## Sn2GeS3 in Pnma, No. 62, (100) facet, against: TiO2
r2SCAN+rVV10 results
semilocal IP: 4.36 eV
χ (semilocal DFT): 3.44 eV

## lithium bismuth sulfide (LiBiS2) in Cmme, No. 67
DD-RSH-CAM with spin-orbit coupling results
theoretical difference between the lowest direct and fundamental band gaps (E_dir − Eg) in DD-RSH-CAM: 0.06 eV

## AlB2-type ThNi2
DFT (r2SCAN) results
volume: 18 A^3/atom
measured: volume 17.34 Å³/atom (diffraction)

## Ba8Ti6O19(O2) in P4/nmm, No. 129
r2SCAN+U+rVV10 results
ρ: 5.95 g/cm3
ΔE vs. competing phases: 14 meV atom⁻¹